DFT results

## triclinic Al$_3$Ga$_{28}$SbO$_{48}$ in P1
r2SCANh results
heat of formation: -2.17 eV per atom

## tetragonal ordered Mg$_{0.5}$Hg$_{0.5}$SiAs$_2$ in I-4
r2SCANh results
heat of formation: -0.25 eV per atom

## orthorhombic PdK$_2$S$_2$ in Immm
r2SCAN+rVV10 results
heat of formation: -1.09 eV per atom

## YCoGa in Pnma
r²SCAN results
heat of formation: -0.46 eV per atom

## tetragonal Zn$_4$Mg$_8$Sr in I4/mmm
r²SCAN results
heat of formation: -0.12 eV per atom

## Na2GeO3 in Cmc21
r²SCAN results
heat of formation: -1.95 eV per atom

## Ca3GaAs3 in Pnma
r2SCAN+rVV10 results
heat of formation: -1.21 eV per atom

## monoclinic SnCu$_8$Ba$_{15}$O$_{24}$ in C2
r2SCAN+U results
heat of formation: -2.16 eV per atom

## LiSrBS3 in Pnma
r2SCAN+rVV10 results
heat of formation: -1.46 eV per atom

## triclinic V$_{16}$TiMg$_3$O$_{36}$ in P1
r2SCAN+U results
heat of formation: -2.51 eV per atom

## cubic Ga$_3$OsBa in Pm-3m
r²SCAN results
heat of formation: -0.47 eV per atom

## Ti2N in P4/mmm
r²SCAN results
heat of formation: -1.35 eV per atom
observed: Ti2N (P42/mnm): formation enthalpy -397.4 kJ/mol (handbook value quoted as experimental)

## monoclinic BeNa$_2$B$_2$O$_5$ in C2/c
r²SCAN results
heat of formation: -2.56 eV per atom

## cubic Nb$_4$GaS$_8$ in F-43m
r²SCAN results
heat of formation: -1.20 eV per atom

## trigonal Mg$_5$BaAs$_4$ in P-3m1
r²SCAN results
heat of formation: -0.95 eV per atom

## CaFe2O4-type magnesium aluminate
r²SCAN results
heat of formation: -3.16 eV per atom
observed: MgAl2O4 (Fd-3m): formation enthalpy -548.76 kcal/mol (298 K)